Calculated properties

Q: What does hybrid DFT (HSE06) give for neutral Br on the Ni site (Br_Ni) in hexagonal FrNiBr3 (space group P63/mmc) (supercell size: 30 atoms, reference: pure elements) (remark: doubtful: it includes the strain energy of another functional's geometry)?
A: The formation energy is 5.56 eV.

Task: estimate the DFT-PBEsol result for a neutral P vacancy (site 1 of 2) in InGaPAs (space group P2) (24-atom cell) (remark: doubtful: the moment doesn't fit the electron count, so bands are partly filled on this k-mesh).
Answer: calculated widest gap near the Fermi level 0.206 eV

Task: estimate the hybrid DFT (HSE06) result for the (110) surface of tetragonal Zr5Mo (space group P4/mmm) (film 7.0 angstroms in thickness).
Answer: density of states within about 0.2 eV of the Fermi level 1.150 states/eV per atom

Task: estimate the AM05 result for neutral Ga on the Ru site (Ga_Ru) in rhombohedral MgSc4RuGa2 (space group R-3m) (supercell size: 32 atoms, reference: pure elements) (remark: doubtful: it includes the strain energy of another functional's geometry).
Answer: formation energy -0.61 eV

Task: estimate the DFT-PBEsol result for the (110) surface of chalcopyrite BeGeN2 (film 4.4 angstroms in thickness).
Answer: calculated smallest direct gap 1.021 eV
As measured, bulk BeGeN2 (Pmc21) has a band gap of 4.9 eV (powder, diffuse reflectance).

Task: estimate the HISS result for rhombohedral In6Sn (space group R-3) (remark: doubtful).
Answer: density of states within about 0.4 eV of the Fermi level 0.455 states/eV per atom

Q: What does DFT (r2SCAN) give for tetragonal Fe3Co4 (space group I4/mmm)?
A: The density of states within about 0.2 eV of the Fermi level is 0.361 states/eV per atom, the spin polarisation near the Fermi level is -28.80 % and the largest spin moment on one atom is 2.962 μB.

Task: estimate the DFT (r2SCAN) result for S on the N site (S_N) (next to 6 W) in trigonal V2W3C2N3 (space group P3m1) (site fraction 1/12).
Answer: lattice constant a 2.871 Å, lattice constant c 13.88 Å, mean distance from the doped site to its 6 nearest neighbours 2.288 Å and change in volume per atom 2.312 %

Q: What does DFT (r2SCAN) give for neutral interstitial Ag (Ag_i) in rhombohedral AgInS2 (space group R3m) (supercell size: 28 atoms, reference: pure elements)?
A: The formation energy is 0.58 eV.

Task: estimate the EV93 result for the (001) surface of tetragonal Fe2Pt (space group I41/amd) (film 11.3 angstroms in thickness).
Answer: work function 4.19 eV

Q: What does DFT (r2SCAN) give for TiNi3Al6 (space group Amm2)?
A: The formation energy is -0.43 eV per atom.

Task: estimate the hybrid DFT (HSE06) result for the (100) surface of orthorhombic ordered GaP0.2Sb0.8 (space group Imm2) (film 8.5 angstroms in thickness).
Answer: calculated smallest direct gap 1.338 eV

Q: What does DFT-PBEsol give for cubic WCrMn4 (space group F-43m)?
A: The density of states within about 0.4 eV of the Fermi level is 1.350 states/eV per atom.

Task: estimate the TM result for rhombohedral SnB2TiO6 (space group R-3).
Answer: calculated widest gap near the Fermi level 1.977 eV and calculated gap between filled and empty levels 1.977 eV

Task: estimate the PET-OMAD-S+D3(BJ) (machine-learned potential) result for a 2D sheet of triclinic YAsS4 (space group P-1) (1 ML).
Answer: cleavage energy 0.46 J/m²

Q: What does TASK give for orthorhombic Al3As2Sb (space group Pmn21)?
A: The hole mass (harmonic mean over directions) is 0.316 m_e.

Q: What does hybrid DFT (HSE06) give for neutral interstitial H (H_i) in rhombohedral Sc2PBi (space group R-3m) (supercell size: 28 atoms, reference: pure elements) (remark: doubtful: it includes the strain energy of another functional's geometry)?
A: The formation energy is 0.72 eV.

Task: estimate the hybrid DFT (HSE06) result for Nb on the Ti site (Nb_Ti) in tetragonal Ti2TaCo3 (space group P4/mmm) (site fraction 1/8) (remark: doubtful: it includes the strain energy of another functional's geometry).
Answer: substitution energy 1.52 eV

Q: What does DFT-PBEsol give for orthorhombic Nb2SnC (space group Cmcm)?
A: The density of states within about 0.4 eV of the Fermi level is 0.482 states/eV per atom.

Task: estimate the PBEsol+D3 result for Ag substituting for Cd in Cd2Zn3O5 (space group Imm2) (1 in 6) (remark: doubtful: it includes the strain energy of another functional's geometry).
Answer: substitution energy 2.36 eV

Task: estimate the vdW-DF-C09 result for Cu on the Zn site (Cu_Zn) in tetragonal Rb3ZnH5 (space group I4/mcm) (site fraction 1/4).
Answer: net spin moment of the cell 1 μB and largest spin moment on one atom 0.349 μB

Q: What does v2-sregTM give for the (100) surface of tetragonal Ru2CuAl3 (space group P4/nmm) (film 4.2 angstroms in thickness)?
A: The work function is 4.60 eV.

Q: What does hybrid DFT (HSE06) give for the (100) surface of tetragonal AuAg2In (space group I-4m2) (film 6.3 angstroms in thickness)?
A: The density of states within about 0.2 eV of the Fermi level is 0.252 states/eV per atom.

Q: What does hybrid DFT (HSE06) give for the (010) surface of monoclinic YScFe2CGe2 (space group Cm) (film 7.7 angstroms in thickness)?
A: The calculated band gap is 0.00 eV.

Task: estimate the r²SCAN+SOC result for B on the C site (B_C) (site 1 of 3) in rhombohedral Nb6C3N (space group R3) (site fraction 1/12).
Answer: density of states within about 0.4 eV of the Fermi level 0.425 states/eV per atom

Task: estimate the DFT (r2SCAN) result for the (001) surface of rock salt USb (film 9.1 angstroms in thickness) (remark: doubtful: the cell isn't fully relaxed).
Answer: magnetic moment 1.48 μB per atom

Q: What does vdW-DF-C09 give for monoclinic BaMnGa2Ge (space group P2/m)?
A: The density of states within about 0.4 eV of the Fermi level is 0.391 states/eV per atom.

Q: What does DFT (LDA) give for the (11-20) surface of rhombohedral LaYBiTe (space group R3m) (film 9.0 angstroms in thickness) (remark: doubtful: it includes the strain energy of another functional's geometry)?
A: The surface energy is 0.98 J/m².

Task: estimate the hybrid DFT (HSE06) result for a neutral La interstitial in LaAu6Si2 (space group P4/mmm) (36-atom cell, from the pure elements) (remark: doubtful: it includes the strain energy of another functional's geometry).
Answer: formation energy 2.27 eV

Q: What does DFT-PBEsol give for neutral Ga on the Ta site (Ga_Ta) in tetragonal TaMnGa2 (space group P4/mmm) (supercell size: 32 atoms, reference: pure elements)?
A: The formation energy is 0.73 eV.

Q: What does DFT-PBEsol give for the neutral Ba vacancy (V_Ba) (4-fold site) in tetragonal Ba3Ga2 (space group P4/mbm) (supercell size: 30 atoms, chemical potential limit: Ba-rich)?
A: The formation energy is 1.17 eV.

Q: What does DFT (r2SCAN) give for monoclinic In2HfCl2Br4 (space group C2/m)?
A: The formation energy is -1.48 eV per atom.